Simulation summary

spline MEAM (force field) run on Mo, biaxial ε_∥ = -2.25%, (111) plane finished: cell volume per atom = 15.5 Å³/atom; vs expt.: unstrained Mo (Im-3m): volume 15.57 Å³/atom (diffraction)
PET-OMat-S (machine-learned potential) run on Heusler Co₂FeSi finished: cell volume per atom = 11.1 Å³/atom
r2SCAN run on full-Heusler Co₂MnGa finished: cell volume per atom = 11.5 Å³/atom
PBEsol run on MgHf4TiNi6 (Imm2), -0.5% biaxial strain in the (001) plane finished: cell volume per atom = 14.9 Å³/atom
PBEsol run on hexagonal Ca-Rh-Sn compound CaRh₃Sn₂ (No. 191) finished: cell volume per atom = 19.4 Å³/atom
LDA run on rhombohedral Ge₄SSe₂Te (No. 160) (remark: doubtful: it relaxed to a cell whose proportions differ from the given one's by over 8%) finished: cell volume per atom = 21.8 Å³/atom
PBEsol run on rhombohedral Mg₂YAsO₆ (No. 146), ordered R3 structure with 23% unlike-atom pairs finished: cell volume per atom = 10.7 Å³/atom
PBEsol run on FeZn3O4 (Amm2), spins parallel finished: cell volume per atom = 11.9 Å³/atom
PBEsol run on tetragonal Au-Ag compound AuAg₈ (No. 139), biaxial ε_∥ = +0.5%, (001) plane finished: cell volume per atom = 16.7 Å³/atom
MACE-MPA-0 (machine-learned potential) run on orthorhombic molybdenum chromium germanide (MoCr₂Ge) (No. 40), biaxial ε_∥ = -2%, (010) plane finished: cell volume per atom = 13.0 Å³/atom
MACE-MPA-0 (machine-learned potential) run on monoclinic sodium bismuth oxide (Na₅BiO₅) (No. 12) finished: cell volume per atom = 14.6 Å³/atom
SevenNet-l3i5+D3(BJ) (machine-learned potential) run on C20H14N2O8 (P-1) finished: cell volume per atom = 9.5 Å³/atom; vs expt.: volume 9.84 Å³/atom (296 K, diffraction)
PBEsol run on trigonal scandium indium nitride (ScInN₂) (No. 156), uniaxial [0001] strain of -3.6% finished: cell volume per atom = 14.3 Å³/atom
MACE-MPA-0 (machine-learned potential) run on rhombohedral K₃TaSeTe₃ (No. 160), uniaxial [0001] strain of -0.5% finished: cell volume per atom = 39.6 Å³/atom
HSE06 run on tetragonal magnesium silver tin sulfide (MgAg₂SnS₄) (No. 111) finished: cell volume per atom = 24.0 Å³/atom
PBEsol run on tetragonal calcium rhodium nitride (CaRhN) (No. 131) finished: cell volume per atom = 15.7 Å³/atom
HSE06 run on tetragonal magnesium cadmium zinc sulfide (MgCd₆ZnS₈) (No. 111), under 4 GPa finished: cell volume per atom = 23.0 Å³/atom
r2SCAN run on PdSi (C2/m) finished: cell volume per atom = 15.2 Å³/atom; vs expt.: PdSi (Pnma): volume 14.65 Å³/atom (diffraction)
PBEsol run on rhombohedral palladium carbide (Pd₃C) (No. 167) finished: cell volume per atom = 12.8 Å³/atom
PBEsol run on hexagonal zirconium iridium antimonide (Zr₆IrSb₂) (No. 189), biaxial ε_∥ = -2.4%, (0001) plane finished: cell volume per atom = 20.7 Å³/atom
PBEsol run on SrPbF6 (R-3) finished: cell volume per atom = 22.2 Å³/atom; vs expt.: SrPbF6 (P42/mmc): volume 15.20 Å³/atom (diffraction)
PBEsol run on monoclinic indium aluminum antimonide (InAlSb₂) (No. 8) finished: cell volume per atom = 24.8 Å³/atom
SevenNet-0 (machine-learned potential) run on rhombohedral Nb-Co-Cu compound Nb₂Co₃Cu (No. 166), biaxial ε_∥ = +1%, (101̄0) plane finished: cell volume per atom = 13.1 Å³/atom
HSE06+D3 run on triclinic C₄H₁₂F₄O₂Se₂Sn₂ (No. 2), uniaxial [100] strain of +1.2% finished: cell volume per atom = 12.3 Å³/atom